Compound	Symmetry	Theory	Remark	Result	lab value
Cs6Na2MnW6O24·12H2O	R-3m	r2SCAN+U+rVV10	the magnetic order is undecided	largest atomic magnetic moment 2.72 μ_B; net magnetization 0.04 T; E(lowest non-FM order) − E(FM) 0.0 meV per magnetic atom	-
LaPu$_2$O$_6$	P$\bar{3}$m1	r2SCAN	the magnetic order is undecided	largest atomic magnetic moment 3.24 μ_B; net magnetization 0.67 T; absolute value of the spin polarization at E$_F$ 100 %; E(lowest non-FM order) − E(FM) 2 meV per magnetic atom	-
MgTiVO$_4$	Imma	r2SCAN+U	-	largest atomic magnetic moment 1.54 μ_B; net magnetization 0.46 T; E(lowest non-FM order) − E(FM) 1 meV per magnetic atom	-
Ti6PdGe	Pm-3	r2SCAN	the magnetic order is undecided	largest atomic magnetic moment 0.06 μ_B; net magnetization 0.05 T; absolute value of the spin polarization at E$_F$ 14 %; E(lowest non-FM order) − E(FM) 1 meV per magnetic atom	-
Sr2Ru3O8	C2/m	r2SCAN+U	-	largest atomic magnetic moment 1.21 μ_B; net magnetization 0.00 T; E(lowest non-FM order) − E(FM) -49 meV per magnetic atom	-
Cs$_2$TaCl$_6$	Fm$\bar{3}$m	r2SCAN	the magnetic order is undecided	largest atomic magnetic moment 0.55 μ_B; net magnetization 0.04 T; E(lowest non-FM order) − E(FM) 1 meV per magnetic atom	-
iron(II) tungstate	P$\bar{1}$	HSE06	-	largest atomic magnetic moment 3.43 μ_B; net magnetization 0.00 T; E(lowest non-FM order) − E(FM) -7 meV per magnetic atom	FeWO4 (P2/c): ordered moment 4.75 μB (for Fe, 30 K, neutron powder diffraction)
o-lithium manganese(III) oxide	-	PBE0	-	largest atomic magnetic moment 3.24 μ_B; net magnetization 0.00 T; E(lowest non-FM order) − E(FM) -93 meV per magnetic atom	ordered moment 3.69 μB (for Mn, at 11 K, by neutron diffraction, on a powder)
TiVO$_4$	P2/c	r2SCAN+U	-	largest atomic magnetic moment 0.79 μ_B; net magnetization 0.19 T; E(lowest non-FM order) − E(FM) 2.4 meV per magnetic atom	-
CrTiO4	I41md	r2SCANh	-	largest atomic magnetic moment 1.77 μ_B; net magnetization 0.40 T; E(lowest non-FM order) − E(FM) 10 meV per magnetic atom	-
Al$_2$IrO$_6$	Pnnm	r2SCAN	-	largest atomic magnetic moment 1.03 μ_B; net magnetization 0.00 T; E(lowest non-FM order) − E(FM) -87 meV per magnetic atom	-
MnPd	P4/mmm	revTPSS	-	largest atomic magnetic moment 3.79 μ_B; net magnetization 0.00 T; absolute value of the spin polarization at E$_F$ 0.00 %; E(lowest non-FM order) − E(FM) -286 meV per magnetic atom	MnPd (CuAuI type, P4/mmm): ordered moment 4.4 μB (for Mn, 298 K, neutron diffraction)
Ni$_4$Ir$_3$	I4/mmm	r2SCAN	the magnetic order is undecided	largest atomic magnetic moment 0.87 μ_B; net magnetization 0.00 T; absolute value of the spin polarization at E$_F$ 0.00 %; E(lowest non-FM order) − E(FM) -4 meV per magnetic atom	-
B6 Co12 Nd1	R3̄m, No. 166	r2SCAN	4f moments left out	largest atomic magnetic moment 1.35 μ_B; net magnetization 0.60 T; absolute value of the spin polarization at E$_F$ 28 %; E(lowest non-FM order) − E(FM) 8 meV per magnetic atom	saturation moment per atom 0.432 μB (4 K, at 2 T)
UCuP$_2$	I4/mmm	r2SCAN	-	largest atomic magnetic moment 2.08 μ_B; net magnetization 0.39 T; absolute value of the spin polarization at E$_F$ 74 %; E(lowest non-FM order) − E(FM) 10 meV per magnetic atom	net moment 0.245 μB/atom (by magnetic measurements, on a single crystal)
Nb4Fe3	P6/mmm	r2SCAN	-	largest atomic magnetic moment 2.35 μ_B; net magnetization 0.59 T; absolute value of the spin polarization at E$_F$ 5 %; E(lowest non-FM order) − E(FM) 6 meV per magnetic atom	-